| Crystal | Space group | Theory | Result | expt. |
|---|---|---|---|---|
| Sc$_{12}$Ni$_6$Bi | Im-3, #204 | DFT (r2SCAN) | V/N 20 Å3/atom | - |
| face-centered cubic praseodymium | - | r²SCAN+rVV10 | shear elastic modulus 14 GPa; E 38 GPa | Pr (4-layer polytype, P63/mmc): Young's modulus = 37.3 GPa (CRC handbook value); Pr (α, P63/mmc): shear modulus = 14.8 GPa (298 K) |